BeZnTe2 (I-42d, tetragonal) | r²SCAN | electronic contribution to the dielectric constant from r2SCAN: 7.39
Tl2Te3O7 (P-1) | r²SCAN | computed band gap Eg: 3.09 eV
Rh2Mg6Li (P42/mnm, tetragonal) | linear response in r²SCAN | electron-phonon coupling strength from r²SCAN with any correction for spin-orbit interaction: 0.25
chalcopyrite magnesium silicon phosphide (I-42d, tetragonal) | DD-r²SCANH | computed band gap Eg: 2.23 eV [measured: band gap 2.34 eV (chalcopyrite, UV-vis-NIR transmittance)]